DFT results

Within HSEsol, a two-dimensional structure of As4Se4BrClI2 (+2.25% uniaxial strain along a shortest lattice vector, other dimensions held) (remark: doubtful: the k-points may have missed a band edge, or a crossing of bands) is found to have a calculated band gap of 1.82 eV. Within DFT-PBEsol, gamma-Li2BeSiO4 is found to have a calculated smallest direct gap of 5.653 eV. RuNi2Cd (Fm-3m) was studied in SevenNet-l3i5 (machine-learned potential), where its formation energy equals 0.26 eV per atom. Within DFT-PBE, 2H-CuInO2 (P63/mmc) is found to have a lowest optical phonon at the zone centre (negative if imaginary) of 27.73 cm⁻¹. D022 VAl3 was studied in DFT-r2SCAN (remark: doubtful), where its density of states within about 0.2 eV of the Fermi level equals 0.158 states/eV per atom. Au3Cu4 (Imm2) (+2% biaxial strain in the (001) plane) was studied in PET-OMAD-S (machine-learned potential), where its volume equals 14.0 Å³ per atom. CdZn3Se4 (Cm) (at 12 GPa) was studied in GLLB-SC, where its calculated smallest direct gap equals 2.396 eV. Experiment gives CdZn3Se4 (alloy, F-43m) a band gap of 2.46 eV (film, 15 K, photoluminescence). La5Ge3 (P63/mcm) was studied in DFT-PBE (remark: doubtful: it includes the strain energy of another functional's geometry), where its formation energy equals -0.67 eV per atom. Within CHGNet 0.3.0 (machine-learned potential), AlB2 (P6/mmm) is found to have a lowest optical phonon at the zone centre (negative if imaginary) of 43.60 cm⁻¹. Within DFT-r2SCAN, MoRu3 (P63/mmc) (remark: doubtful) is found to have a density of states within about 0.2 eV of the Fermi level of 0.953 states/eV per atom. NbMoCN (P3m1) was studied in MACE-MPA-0 (machine-learned potential), where its bulk modulus equals 330 GPa. Within DFT-PBEsol, delta-MoN (P63mc) is found to have a density of states within about 0.4 eV of the Fermi level of 0.400 states/eV per atom, a shear modulus (Hill average) of 233.7 GPa, a Young's modulus (Hill average) of 578.4 GPa, an elastic constant C11 of 581.3 GPa, an elastic constant C12 of 209.2 GPa and an elastic constant C13 of 242.4 GPa. As measured, it has a shear modulus of 190 GPa (ultrasonic sound velocities). GaBPSb (Pmm2) was studied in DFT-PBE, where its lowest optical phonon at the zone centre (negative if imaginary) equals 88.45 cm⁻¹. Within DFT-PBE, Hf2CSi (R-3m) (at 2 GPa) is found to have a lattice constant a of 3.293 Å, a lattice constant c of 19.85 Å, a density of 10.61 g/cm³ and a mean distance to the nearest neighbour of 2.411 Å. PbSiGe2 (Ima2) (C2 order) was studied in optB88-vdW (remark: doubtful: it includes the strain energy of another functional's geometry), where its formation energy equals 0.26 eV per atom. Within DFT-PBE, La2Ru3Fe3Si4 (P2/m) is found to have a density of states within about 0.4 eV of the Fermi level of 0.851 states/eV per atom, a spin polarisation near the Fermi level of -44.02 % and a largest spin moment on one atom of 1.534 μB. Within DFT-PBEsol, InAl5As6 (P3m1) (+3.6% shear strain between [1-100] and [11-20]) is found to have a mean distance to the nearest neighbour of 2.466 Å, a shortest distance from In to its first shell of neighbours of 2.558 Å and a longest distance from In to its first shell of neighbours of 2.626 Å. Within Stillinger-Weber (force field), HgZn3S4 (Pm) (+3% biaxial strain in the (010) plane, other dimensions held) is found to have a lowest optical phonon at the zone centre (negative if imaginary) of 63.14 cm⁻¹. Ga8P7As (R3) was studied in r2SCAN+D3(BJ), where its calculated band gap equals 0.43 eV. Y2CN (R-3m) was studied in DFT-PBE (remark: without LO-TO splitting), where its highest zone-center phonon equals 527 cm⁻¹. MgPbO2 (P4mm) was studied in rev-vdW-DF2, where its formation energy equals -1.80 eV per atom. Within DFT-r2SCAN, BiFeO3 (R3c) (remark: not the ground state) is found to have a magnetic moment of 0.94 μB per atom. Measurements on BiFeO3 (perovskite) find a saturation moment per atom of 0.01 μB (in a saturating field, 5 K, weak ferromagnetism of canted antiferromagnet, epitaxial film, SQUID magnetometry). Ga2InB3N6 (R3) (at 3 GPa) was studied in rev-vdW-DF2, where its calculated smallest direct gap equals 1.839 eV. Within DFT (LDA), In2GaYN4 (Pm) (at 3 GPa) is found to have a hole mass (harmonic mean over directions) of 1.857 m_e. Within DFT-PBEsol, tetragonal ZnF2 is found to have a bulk modulus of 110 GPa. Measurements on ZnF2 (P42/mnm) find a bulk modulus of 105.2 GPa (adiabatic). Pt2Al (P-3m1) (on the lattice of Ni2Al) was studied in r2SCAN+rVV10 (remark: doubtful: a control may not isolate what it is meant to, or may not be quite as described), where its density of states within about 0.2 eV of the Fermi level equals 0.300 states/eV per atom. Within LAK, Pb2TaSnO6 (P4/mmm) is found to have a density of states within about 0.2 eV of the Fermi level of 0.300 states/eV per atom. Within DFT-PBEsol, ScAlN2 (P3m1) is found to have a lowest optical phonon at the zone centre (negative if imaginary) of 207.4 cm⁻¹, a mean electronic relative permittivity of 5.936, a long-wavelength refractive index (mean over directions) of 2.436 and a birefringence (extraordinary less ordinary index) of -0.002. Within HSE06@PBE, SnSiO4 (Pmn21) (+1.5% biaxial strain in the (100) plane, other dimensions held) is found to have a calculated smallest direct gap of 3.529 eV. K4GaTaCl12 (R-3m) was studied in PET-MAD-S 1.6 (machine-learned potential), where its formation energy equals -1.86 eV per atom. Within rSCAN, BaCaHf2O6 (P4/mmm) (at 10 GPa) is found to have a calculated smallest direct gap of 4.571 eV. Within DFT (LDA), ZnO (F-43m) is found to have a volume of 11.4 Å³ per atom. Experimentally, ZnO (P63mc) has a volume of 11.90 Å³/atom (293 K, diffraction).